Computed values

r2SCAN predicts that KMg4As3 (P4/mmm) has an electron band mass of 0.40 mₑ. GFN1-xTB (tight binding) gives InGa6P3As4 (R3m) an atomic volume of 23.5 Å^3/atom. PBEsol gives AgCO3 (R-3c) (ε_biax = +2% in the (0001) plane) a density of states within about 0.2 eV of the Fermi energy of 0.485 states/eV per atom, an E(ε) − E(0) of 3.364 meV/atom and an average of the two in-plane principal stresses (tension taken as positive) of 2.578 GPa. HSE06 predicts that BaAuZn2Pb (I4mm) has a calculated VBM–CBM gap of 0.00 eV. GW (G0W0 from r2SCAN) gives B8P6SbAs (Amm2) (-1.2% uniaxial strain along [001]) a calculated minimum vertical band gap of 1.772 eV. v2-sregTM gives Zn3CuS4 (P-43m) a density of states within about 0.2 eV of the Fermi energy of 0.631 states/eV per atom. HSE06 gives Al2Ti2O7 (C2/c) a calculated VBM–CBM gap of 5.26 eV. GW (G0W0 from r2SCAN) predicts that C6H8N2 (P21/c) has a calculated VBM–CBM gap of 5.37 eV. PBEsol gives VRh (P4/mmm) an atomic volume of 13.2 Å^3/atom. Experiment gives it a volume of 13.58 Å³/atom (diffraction). MACE-MPA-0+D3(BJ) (machine-learned potential) predicts that KLiCd3O4 (Cm) has a bulk modulus B0 of 66 GPa. HSE06 predicts that SrN6 (P21/m) (under uniaxial strain of +1.5% in the [100] direction, other dimensions fixed) has a calculated minimum vertical band gap of 5.194 eV and a median of the energy distribution of optical transitions of 7.115 eV. HISS gives LuIBr (P21/m) a calculated VBM–CBM gap of 0.00 eV. r2SCAN predicts that CaIr2Sn7 (I4/mmm) has a ΔHf of -0.28 eV per atom. r2SCAN predicts that Cd4Se2STe (P1) (P1 chemical order, 80% hetero-pairs) has a ΔHf of -0.70 eV per atom. HSE12 predicts that In4GaB2P7 (Imm2) (ε_biax = +3% in the (010) plane) has a calculated VBM–CBM gap of 1.36 eV. HSE06 gives AgGaTe2 (silver gallium telluride) (I-42d) (ε_biax = +0.5% in the (001) plane) a lattice parameter a of 6.407 angstrom, a cell length c of 12.07 angstrom, a volumetric mass density of 5.803 g/cm^3, an avg. NN distance rNN of 2.684 angstrom, a min. Te–1NN distance of 2.644 angstrom and a maximum first-shell Te–neighbour separation r_max of 2.803 angstrom. In the lab, unstrained AgGaTe2 (chalcopyrite, I-42d) shows a density of 6.05 g/cm³ (X-ray). In the lab, unstrained AgGaTe2 (I-42d) shows a = 6.29, c = 11.94 Å. r2SCAN gives BaSbAs (P21/m) an atomic volume of 32.8 Å^3/atom. PET-MAD-S 1.6 (machine-learned potential) predicts that WMo4Si3 (I4/mcm) has a lowest zone-center optical phonon frequency (negative if imaginary) of 109.8 cm-1. WC gives TiN (titanium mononitride) (P-6m2) a density of states within about 0.2 eV of the Fermi energy of 0.677 states/eV per atom, an average Fermi velocity of 2.725 10⁵ m/s, a DOS spin polarization near EF of 32.04 % and a maximum local spin moment of 0.336 Bohr magnetons. HSE12s predicts that AgCrP2S6 (silver chromium thiophosphate) (P2/c) (under uniaxial strain of +2.4% in the [001] direction, other dimensions fixed) (remark: not the ground state) has a maximum local spin moment of 3.143 Bohr magnetons. PBEsol predicts that ZrV3O8 (Cm) has a ΔHf of -2.67 eV per atom. PET-OMat-S (machine-learned potential) gives MgCr3VSe8 (R3m) (remark: without LO-TO splitting) a top zone-centre optical mode of 307 cm-1. PBEsol gives AlVO4 (aluminium vanadate) (I41/amd) a ΔHf of -2.55 eV per atom. PBEsol predicts that Ag2HgPbS2Te2 (Aem2) has an atomic volume of 28.8 Å^3/atom. r2SCAN gives Hg2ZnTe3 (P-3m1) (remark: doubtful) a density of states within about 0.2 eV of the Fermi energy of 0.491 states/eV per atom. HSE06 predicts that YPdAl5 (P4/mmm) (uniaxially strained by +0.5% along [100]) has a density of states within about 0.2 eV of the Fermi energy of 0.270 states/eV per atom, an E(ε) − E(0) of 0.303 meV/atom and a σ (uniaxial, tension positive) of 0.954 GPa. PET-OMat-S (machine-learned potential) gives CePt2Zn3 (P6/mmm) a bulk modulus B0 of 105 GPa. MACE-MPA-0 (machine-learned potential) gives VCr2Mn3 (P4/mmm) a VRH shear modulus G of 84.51 GPa, a VRH Young's modulus of 213.0 GPa, a C11 of 267.9 GPa, a C12 of 95.36 GPa, a C13 of 85.07 GPa and a C33 of 266.8 GPa. PBEsol gives Bi2O3 (bismuth(III) oxide) (P31c) ((0001) in-plane biaxial strain of -3.6%, no out-of-plane cell relaxation) an avg. NN distance rNN of 2.173 angstrom, a min. Bi–1NN distance of 2.169 angstrom and a maximum first-shell Bi–neighbour separation r_max of 2.536 angstrom. r2SCAN gives Sr2Bi2O7 (C2/m) a Sr-site bond length averaged over the 6 nearest neighbours of 2.504 angstrom. PBEsol gives VCu (P4/mmm) a C13 of 161.8 GPa, a C33 of 253.6 GPa, a C44 of 119.8 GPa, a Poisson's ratio (Voigt–Reuss–Hill average) of 0.384, a longitudinal wave speed cL in a polycrystal of 5.643 km s⁻¹ and a speed of sound (shear waves, polycrystal) of 2.451 km s⁻¹. r2SCAN predicts that TiGe2 (titanium digermanide) (P6222) has a lattice parameter a of 4.919 angstrom, a cell length c of 6.783 angstrom, a volumetric mass density of 6.770 g/cm^3 and an avg. NN distance rNN of 2.668 angstrom. As measured, TiGe2 (TiSi2 type, Fddd) has a density of 6.69 g/cm³ (X-ray).